TiCoSi (space group P-62m) by r2SCAN -> D(E) averaged from about 0.2 eV below to about 0.2 eV above E$_F$ 0.657 states/eV per atom
GeTi$_2$O$_6$ (space group C222) by r2SCAN -> direction-averaged hole mass m$_h$ (harmonic mean) 2.342 mₑ
HgMg$_3$S$_3$Se (space group P3m1) by PBEsol -> mean atomic volume 24 Å³/atom
TiIrCo$_2$ (space group P4/mmm), +0.5% (110) biaxial strain by optB88-vdW -> D(E) averaged from about 0.2 eV below to about 0.2 eV above E$_F$ 1.122 states/eV per atom, average electron speed at the Fermi level 2.986 10⁵ m/s
Sr$_2$TiPbO$_6$ (space group Amm2) by PBE -> maximum distance from Sr to its first-shell neighbors 3.020 Å
SnWO5 (space group Pmc21), -2% uniaxial strain along [001] by HSE06@PBE -> computed direct band gap 3.601 eV
zirconia (ZrO$_2$) (space group P4$_2$/nmc), +1.5% (001) biaxial strain by PBE -> average high-frequency dielectric constant 5.519, directionally averaged long-wavelength refractive index 2.349, optical birefringence (extraordinary minus ordinary) -0.194 [experiment: ZrO2 (tetragonal, P42/nmc): refractive index 2.05 (film, visible region, approximate); unstrained ZrO2 (baddeleyite, P21/c): size of the birefringence 0.07 (greatest minus least index); unstrained ZrO2 (tetragonal, P42/nmc): electronic permittivity 4.9 (average over directions)]
SrCaPI (space group Pmm2), P = 1.5 GPa by optB88-vdW -> mean atomic volume 40 Å³/atom
beta-magnesium silicide by r2SCAN -> m.p. 1411 K [experiment: melting point 1085 °C (fluorite, congruent)]
NbSn$_2$S$_3$Se$_3$ (space group P3m1) by LDA -> D(E) averaged from about 0.2 eV below to about 0.2 eV above E$_F$ 0.296 states/eV per atom
LaLuAl$_2$O$_6$ (space group P$\bar{3}$m1), P = 3 GPa by PBE0@PBE -> computed direct band gap 6.350 eV
bismuth chromite (BiCrO$_3$) (space group R32) by PBE0 -> computed bandgap 2.9 eV [experiment: BiCrO3 (monoclinic distorted perovskite, C2/c): band gap 1.4 eV (powder, soft X-ray emission and absorption)]